C5H12CuN2O4 (P-1): theory against experiment

Volume
- calculated, r2SCAN+rVV10: 8.23 Å³/atom
- experiment: 8.57 Å³/atom (123 K, diffraction)